DFT results

Calculations on CoPd (Cmmm, orthorhombic) (+2% [001] uniaxial strain) with EAM (force field) yield a volume per atom of 13.2 Å³ per atom. In experiments on unstrained TiN (Fm-3m), the volume is 9.49 Å³/atom (diffraction). Calculations on rock-salt TiN (+1.5% [111] uniaxial strain) with DFT (LDA) yield a volume per atom of 9.2 Å³ per atom.